At the r²SCAN level, CdMn$_{3}$Te$_{4}$ (P$\bar{3}$m1) (FM state) shows a DOS near E$_{F}$ (about ±0.4 eV) of 0.358 states/eV per atom, a spin polarization near the Fermi level of 13.44 % and a largest local spin magnetic moment μ$_{spin}$ of 4.345 μB. At the PBEsol level, CaCdIn$_{10}$ (P6/mmm) shows a calculated VBM–CBM gap of 0.00 eV. According to SevenNet-l3i5 (machine-learned potential), trigonal tellurium (remark: without LO-TO splitting) has a highest phonon wavenumber at q = 0 (without LO–TO splitting) of 101 cm⁻¹. Measurements on it find a highest zone-centre phonon of 142 cm⁻¹ (Raman). At the PBEsol level, ordered KBr$_{0.5}$I$_{0.5}$ (P4/mmm) shows an electron effective mass m* of 0.35 m₀. According to PBE, AuAsO$_{2}$ (P4mm) has a lowest optical-branch frequency at the BZ center (negative for an imaginary mode) of -34.73 cm⁻¹. According to PBEsol, Pb$_{2}$SnTiO$_{6}$ (Pmm2) (remark: doubtful) has a directional harmonic mean hole mass ⟨1/m$_{h}$*⟩⁻¹ of 0.541 m₀. According to PBEsol, zinc silicon nitride (P3m1) (+1.5% (0001) biaxial strain, out-of-plane dimension fixed) has a calculated E$_{g}$^dir of 0.564 eV. According to MACE-MPA-0 (machine-learned potential), TiN (Fm-3m) (on the lattice of ScN) (remark: without LO-TO splitting) has a highest phonon wavenumber at q = 0 (without LO–TO splitting) of 260 cm⁻¹. At the PBE level, a nanosheet of Cu$_{2}$MnBr$_{6}$ (biaxial strain ε$_{∥}$ = +0.75%) shows an IP of 6.06 eV. According to r²SCAN, NaGaTe2 (I-42d) has an electron effective mass m* of 0.24 m₀. According to GW (G0W0 from PBE), ordered Ge$_{0.5}$Si$_{0.5}$O$_{2}$ (P2$_{1}$/c) (+2% [001] uniaxial strain) has a calculated VBM–CBM gap of 4.91 eV. According to PBEsol, sodium indium tungstate (P2) has a mean atomic volume of 12.2 A^3/atom. In the lab, NaInW2O8 (P2/c) shows a volume of 12.27 Å³/atom (diffraction). According to PBE, B2 ScAg (Pm$\bar{3}$m) has a DOS near E$_{F}$ (about ±0.2 eV) of 0.842 states/eV per atom and an average Fermi velocity of 4.427 10⁵ m/s. At the r²SCAN level, Zr$_{3}$GeO$_{8}$ (Pmmm) shows a longest Zr bond length in the first coordination shell of 2.166 angstrom. At the HSE06@PBE level, HfGe$_{2}$SiO$_{8}$ (P3) (+2.4% (0001) biaxial strain) shows a calculated VBM–CBM gap of 5.21 eV. According to PET-OMAD-S (machine-learned potential), ordered Hf$_{0.5}$Zr$_{0.5}$Se$_{2}$ (R$\bar{3}$m) has a mean atomic volume of 21.1 A^3/atom. According to MACE-MPA-0 (machine-learned potential), Cu2FeH6 (Fm-3m) has a formation enthalpy of 0.24 eV per atom. At the r²SCAN level, Ga$_{2}$AlPAs$_{2}$ (P3m1) (remark: without LO-TO splitting) shows a highest phonon wavenumber at q = 0 (without LO–TO splitting) of 415 cm⁻¹. At the HSE06 level, a nanosheet of MnBi$_{2}$Te$_{4}$ shows a largest local spin magnetic moment μ$_{spin}$ of 4.430 μB. At the GW (G0W0 from PBE) level, zinc-blende ZnS (F$\bar{4}$3m) (+2.4% (001) biaxial strain, out-of-plane dimension fixed) shows a calculated VBM–CBM gap of 3.06 eV. In the lab, unstrained ZnS (sphalerite, F-43m) shows a band gap of 3.6 eV (at Γ). According to r²SCAN, Ba$_{3}$Nb$_{2}$SnO$_{9}$ (Cmmm) has a DOS near E$_{F}$ (about ±0.4 eV) of 0.227 states/eV per atom. According to RPBE, dhcp gold has a calculated VBM–CBM gap of 0.00 eV. Experimentally, Au (Fm-3m) has a band gap of 0 eV (a metal, no gap). According to MACE-MPA-0 (machine-learned potential), Ga$_{5}$NP$_{2}$As$_{2}$ (R3m) has an arithmetic mean of the Voigt and Reuss shear moduli of 29.66 GPa, a Hill Young's modulus E$_{H}$ of 78.63 GPa, a stiffness matrix element C11 of 108.9 GPa, a stiffness matrix element C12 of 64.76 GPa, a stiffness matrix element C13 of 44.71 GPa and a stiffness matrix element C33 of 151.2 GPa. According to PBE, ordered Sn$_{0.2}$Ge$_{0.8}$O (I4/mmm) has a ρ$_{calc}$ of 4.468 g/cc, a mean NN distance of 1.995 angstrom, a lattice parameter a of 3.306 angstrom, a c-axis length of 33.27 angstrom and a ⟨d⟩ from the O site to its 6 NNs of 2.424 angstrom.